DFT results

| formula | symmetry | system | method | remark | result | experiment |
|---|---|---|---|---|---|---|
| scandium fluoride | P-3m1 | under 12 GPa | DFT-PBEsol | - | lowest ω_opt(Γ) (< 0 if imaginary) 185.9 cm^-1 | - |
| Fe2Pt3Ni3 | Pmm2 | (001) plane strained biaxially by +2.4%, remaining dimensions unchanged | EAM (force field) | - | energy relative to the unstrained structure 17.25 meV atom⁻¹; ⟨σ∥⟩ (tension positive) 8.958 GPa | - |
| ZrTi6N7 | C2/m | (001) plane strained biaxially by -0.75% | DFT-PBEsol | - | computed E_gap 0.00 eV | - |
| β-lead(II) oxide | Pbcm | - | HSE06@PBE | - | computed E_gap 2.98 eV | band gap = 2.7 eV (at an unstated temperature) |
| ZrVS2Se2 | Pm | [001] axis strained uniaxially by +2% | PBE+D3(BJ) | - | maximum first-shell Se–neighbour separation r_max 2.689 angstrom; mean transverse normal strain -0.452 % | - |
| ordered Mg0.5Cd0.25Zn0.25O | P4mm | - | MACE-MPA-0 (machine-learned potential) | - | ΔEf -1.99 eV atom⁻¹ | - |
| GeGaSbTe4 | - | 2D slab | rSCAN | doubtful: the gap is so narrow that the bands may be crossed or inverted | computed min. direct gap 0.559 eV | - |
| BeCu4O6 | R-3m | - | DFT-PBEsol | doubtful | net magnetic moment μ 0.06 μB per atom | - |